First-principles data

1. Mg3NF3 in Pm-3m, No. 221, +2.4% biaxial strain in the (111) plane, other dimensions held: GW (G0W0 from PBE) calculated minimum direct band gap 5.927 eV
2. TiNbMoC2 in R3m, No. 160: PET-OMat-S (machine-learned potential) mean atomic volume 12.3 A^3/atom
3. BN in P-6m2, No. 187, -3% biaxial strain in the (0001) plane: LDA (remark: doubtful) reciprocal of the direction-averaged inverse hole effective mass 0.842 m_0
4. T2-MgAl2C2, -3% uniaxial strain along [11-20]: PBEsol (remark: without LO-TO splitting) highest optical phonon frequency at Γ 678 cm⁻¹
5. MgAg2Cd in Fm-3m: r²SCAN DOS near EF (about ±0.2 eV) 0.249 states/eV per atom, average band velocity magnitude at EF 14.38 10⁵ m/s
6. cubic BAs in F-43m, No. 216: MS2 calculated band gap 1.54 eV [measured: band gap = 1.83 eV (zincblende, single crystal, UV-Vis transmission)]
7. ScInYN3 in P3m1: LDA calculated minimum direct band gap 1.955 eV
8. SrLa in P4/mmm, No. 123: PBEsol transverse sound velocity vt of the polycrystalline aggregate 1.402 km s⁻¹, elastic Debye temperature θD 135.0 K
9. NbGeSb in P4/nmm, No. 129: PBEsol density 8.516 g/cc, mean nearest-neighbour (NN) spacing 2.735 Å, cell length a 3.698 Å, unit-cell parameter c 8.194 Å, Nb-site bond length averaged over the 9 nearest neighbours 2.820 Å
10. cubic AlSb, at 6 GPa: PBEsol Voigt-Reuss-Hill Poisson ratio ν_VRH 0.341, isotropic aggregate VP 5.021 km s⁻¹, transverse sound velocity vt of the polycrystalline aggregate 2.469 km s⁻¹, elastic Debye temperature θD 275.9 K [measured: AlSb (F-43m) at ambient pressure: longitudinal speed of sound = 4.91 km/s, transverse speed of sound = 2.84 km/s; AlSb (zincblende, F-43m) at ambient pressure: Poisson's ratio = 0.33, Debye temperature = 292 K (300 K)]
11. L12 ScAl3 in Pm-3m, No. 221: PBEsol ΔHf -0.48 eV per atom [measured: formation enthalpy = -174 kJ/mol (L12 ordered cubic, 300 K)]
12. rock salt TiN in Fm-3m, No. 225, at 6 GPa: r²SCAN electron-phonon resistivity at 300 K 15.2 micro-ohm cm [measured: TiN (Fm-3m) at ambient pressure: resistivity = 21.7 μΩ cm (bulk)]